DFT results

[r2SCAN+rVV10] orthorhombic Se₅Th₂ (space group Pbcn): shear modulus = 44 GPa, elastic modulus (E) = 114 GPa
[DFT-r2SCAN] (201) monoclinic HfO₆Pb₂Zr surface (space group Cm): specific surface energy = 1.20 J/m2
[Meep, on r2SCAN] Heusler Co₂FeGe: extinction ratio of the wire grid at 365 nm = 30.2 dB, wire-grid polarizer transmittance at 365 nm = 66 %
[AMSET without the carriers' screening of phonons (r2SCAN's bands fitted to HSE06's, with spin-orbit coupling)] tetragonal CuGaTe₄Zn₂ (space group I4̄2m): AMSET-calculated hole mobility μh at 600 K = 59 cm²/(V s), p-type PF_max (AMSET, 600 K) = 19.5 μW/(cm K²), AMSET thermopower at 600 K for 10¹⁹ cm⁻³ hole doping = 355 μV K⁻¹, figure of merit zT at 600 K and optimal hole doping, using an assumed value of κl = 0.72, hole mobility μh at 600 K along the second-highest-mobility axis (AMSET) = 58 cm²/(V s), hole POP scattering rate at 600 K (undoped crystal) = 57.5 per ps
[DFT-r2SCAN] trigonal Dy₂N₃Zr (space group P3̄m1): minimum eigenvalue of the electron-phonon resistivity tensor ρe-ph at 300 K = 17.37 μΩ cm
[DFT-r2SCAN] NiAs-type PtSn (space group P6₃/mmc): ΔEf = -0.61 eV/atom; vs expt.: formation enthalpy -117 kJ/mol, or -0.607 eV/atom (NiAs type, 298 K)
[DFT-r2SCAN] ZnCr2Te4 (space group Fd-3m), (111) surface: specific surface energy = 0.54 J/m2
[Boltzmann equation in r2SCAN+rVV10] ScTe2 (space group P-3m1), temperature: 300 (remark: without scattering by electrons; metallic, and in good metals electrons carry most of the heat; the lattice part leaves out scattering by electrons, so may be too high): direction-averaged lattice thermal conductivity κL at 300 K from dispersion-corrected r2SCAN = 4.93 W m-1 K-1, worst-direction phonon thermal conductivity kph at 300 K (Boltzmann transport, r2SCAN) = 1.46 W m-1 K-1, anisotropy factor κ_lat(max)/κ_lat(min) at T = 300 K from the BTE with the r2SCAN meta-GGA = 4.55
[r2SCAN+rVV10] triclinic Ba₁₀Bi₇Nb₃O₃₀ (space group P1̄): shear modulus = 43 GPa, elastic modulus (E) = 116 GPa
[DFT-r2SCAN] Ca2Ge2As3P (space group C2): volume = 25.0 A^3/atom
[DFT-r2SCAN] tetragonal Hf₂O₅S₂Y₂ (space group I4/mmm): bulk modulus B0 = 142 GPa
[DFT-r2SCAN] rhombohedral GeLi₂Pd₂ (space group R3̄m): ΔEf = -0.54 eV/atom
[DFT-r2SCAN] CdSb2S4 (space group C2/m), (20-3) surface: specific surface energy = 0.24 J/m2
[DFT-PBEsol] (112̄2) AlB2-type B₂Mg surface (space group P6/mmm): specific surface energy = 2.08 J/m2
[DFT-r2SCAN] K2TiSi3O9 (space group R3): D_calc = 2.73 g/cm3, ΔE vs. competing phases = 5 meV per atom, cohesive energy of the solid = 6.03 eV/atom
[r2SCAN0] monoclinic CrO₅Pb₂ (space group C2/m): computed energy band gap = 3.78 eV; vs expt.: CrO5Pb2 (C2/m): band gap 2.2 eV (film, spectral photoconductivity)